Simulation summary

rutile-type silicon dioxide was studied in PBEsol (remark: without LO-TO splitting), where its highest zone-center phonon frequency equals 927 cm⁻¹. As measured, it has a highest zone-centre phonon of 967 cm⁻¹ (rutile (stishovite), Raman scattering). Within PET-MAD-S 1.6 (machine-learned potential), delta′-NbN (P63/mmc) (-2.4% biaxial strain in the (0001) plane) is found to have a volume of 10.3 Å³ per atom. In experiments on unstrained NbN (P63/mmc), the volume is 10.55 Å³/atom (diffraction).